DFT results

[MACE-MPA-0 (machine-learned potential)] ordered PbSnSe0.5Te1.5 (P4/mmm): K0 = 39 GPa
[GGA-PBEsol] α-Sn2P2O7, (001) plane strained biaxially by -1.5%: maximum distance from O to its first-shell neighbors = 1.589 Å, relative change in the (001) interplanar spacing = 0.559 %
[GGA-PBEsol] LiAlPtSn (F-43m): second-order elastic constant C44 = 32.93 GPa, ν (Hill average) = 0.406, longitudinal wave speed cL in a polycrystal = 3.904 km/s, polycrystalline transverse sound velocity = 1.556 km/s, elastic-constant Debye temperature TD = 208.2 K
[MACE-MPA-0 (machine-learned potential)] NbMo2CrN4 (P2/m), (100) plane strained biaxially by +3%: energy relative to the unstrained structure = 34.38 meV/atom, average in-plane stress (σxx + σyy)/2 (tensile > 0) = 17.87 GPa
[GGA-PBEsol] SrRu2As2 (I4/mmm): average volume per atom = 19.0 A^3/atom
[GGA-PBEsol] wurtzite AlN (P63mc), +1% biaxial strain in the (0001) plane, other dimensions held: total (electronic + ionic) dielectric constant = 8.9; vs measured: unstrained AlN (P63mc): static permittivity 8.9
[vdW-DF-cx] TlSbO3 (R-3): computed electronic band gap = 2.48 eV
[PBE+D3(BJ)] Zn2In2S5 (P-3m1): ΔHf = -0.61 eV per atom
[GGA-PBE] InVCSn (P3m1), at p = 0.5 GPa: density of states within about 0.2 eV of the Fermi energy = 0.651 states/eV per atom, spin polarization around the Fermi energy = 37.54 %, largest local spin magnetic moment μ_spin = 0.394 μB
[mBJ] VF2 (P4_2/mnm), (001) plane strained biaxially by -1%: reciprocal of the direction-averaged inverse hole effective mass = 4.410 m_0, largest local spin magnetic moment μ_spin = 2.759 μB
[LDA] ordered GaTe0.5Se0.5 (P-6m2), ε_[1-100] = -1%, uniaxial (remark: doubtful: the gap is so narrow that the bands may be crossed or inverted): computed smallest direct gap = 0.024 eV; vs measured: GaTe0.5Se0.5 (alloy, monoclinic, C2/m): band gap 1.8 eV (nanostructure, photoluminescence)
[MACE-MPA-0 (machine-learned potential)] TaCoCr (P3m1): lowest zone-center optical phonon frequency (negative if imaginary) = 105.7 cm-1
[PET-OMat-S (machine-learned potential)] TiGe (F-43m): average volume per atom = 25.0 A^3/atom
[GGA-PBE] CuCd2GaSe4 (I-42m): ΔHf = -0.53 eV per atom
[GGA-PBEsol] B1 ScS: second-order elastic constant C44 = 36.38 GPa, ν (Hill average) = 0.270, longitudinal wave speed cL in a polycrystal = 7.175 km/s, polycrystalline transverse sound velocity = 4.029 km/s, elastic-constant Debye temperature TD = 518.9 K
[LDA] ordered Hg0.5Mg0.5S (P3m1): lowest zone-center optical phonon frequency (negative if imaginary) = 34.02 cm-1
[LDA] zinc-blende InAs (F-43m), under +5.4% shear between [001] and [110]: mean NN distance = 2.591 Å, shortest As nearest-neighbour distance = 2.591 Å, maximum distance from As to its first-shell neighbors = 2.632 Å
[GGA-PBE] MnHgSe2 (Cm), ε_[001] = +1%, uniaxial: cell length a = 7.361 Å, b-axis length = 4.287 Å, length of lattice vector c = 7.455 Å, crystal density = 6.207 g/cm^3, mean NN distance = 2.569 Å, shortest Mn nearest-neighbour distance = 2.525 Å
[GGA-PBEsol] CsNS (Amm2): computed electronic band gap = 0.00 eV
[r²SCAN] Pb3Hf2O7 (I4/mmm): me* = 0.42 m_0
[HSE06] Ba2SnPbO6 (Fm-3m): computed smallest direct gap = 0.310 eV
[r²SCAN] cubic PbTiO3: reciprocal of the direction-averaged inverse hole effective mass = 0.447 m_0
[PBEsol+D3(BJ)] In3SbS2Se4 (Cm): computed electronic band gap = 0.38 eV
[SevenNet-0 (machine-learned potential)] fcc Ni, (001)-plane biaxial strain: +1.5%, cell clamped out of plane: energy relative to the unstrained structure = 7.047 meV/atom, average in-plane stress (σxx + σyy)/2 (tensile > 0) = 6.733 GPa
[LDA] Ge2SSe (P21/m), +2.4% biaxial strain in the (001) plane: average volume per atom = 21.2 A^3/atom
[revPBE+D3(BJ)] 4H-ZnS (P6_3mc), (0001) plane strained biaxially by -1.5%: energy relative to the unstrained structure = 5.094 meV/atom
[GGA-PBEsol] Co2PdGe (Fm-3m): average volume per atom = 12.3 A^3/atom
[r²SCAN] K2Cd2PSb (P3m1): computed electronic band gap = 0.00 eV
[Stillinger-Weber (force field)] Zn7S2Se5 (R3m), ε_[0001] = +1.5%, uniaxial: energy relative to the unstrained structure = 1.386 meV/atom, applied uniaxial stress (σ > 0 for tension) = 1.359 GPa
[MS2] Li3Bi (P6_3/mmc): average volume per atom = 20.4 A^3/atom
[GGA-PBE] ordered Cd0.25Zn0.75O (Cm): ΔHf = -1.31 eV per atom
[GGA-PBEsol] hcp Ag (P63/mmc): average volume per atom = 16.7 A^3/atom; vs measured: volume 17.81 Å³/atom (diffraction)